* Y2C electride in R-3m: BEEF-vdW V/N 22.9 A^3/atom [measured: volume 22.71 Å³/atom (diffraction)]
* Pt6AlIn in P4/mmm, P4/mmm order with 33% unlike pairs: r²SCAN V/N 15.4 A^3/atom
* Ba6MgAg in I4/mmm: r²SCAN V/N 51.8 A^3/atom
* YCrGa5 in P4/mmm, no spin: rMS-RPBEl V/N 17.9 A^3/atom
* LaNdBiO2 in P4/mmm: GGA-PBEsol V/N 22.0 A^3/atom
* bismuth sesquioxide in P31c, trigonal, -2.4% biaxial strain in the (0001) plane: GGA-PBEsol V/N 14.7 A^3/atom [measured: unstrained Bi2O3 (P-421c): volume 16.91 Å³/atom (diffraction)]
* In4AlN4As in I-4m2: GGA-PBEsol V/N 16.3 A^3/atom
* Sr2HfVO6 in P-1: PBE+U V/N 12.9 A^3/atom
* C<sub>22</sub>H<sub>10</sub>Cl<sub>4</sub>N<sub>2</sub> in P-1, triclinic, at 2 GPa: HSE06+D3(BJ) V/N 10.8 A^3/atom [measured: C22H10Cl4N2 (P-1) at ambient pressure: volume 12.57 Å³/atom (174 K, diffraction)]
* MoNiAg2Al6 in Amm2, at 6 GPa: EAM (force field) (remark: doubtful: it relaxed to a cell whose proportions differ from the given one's by over 8%) V/N 15.7 A^3/atom
* SnPb4Se5 in R-3m: MACE-MPA-0 (machine-learned potential) V/N 29.7 A^3/atom
* PtIrCu<sub>2</sub>Al<sub>2</sub> in Fmm2, orthorhombic: r2SCAN-L V/N 14.8 A^3/atom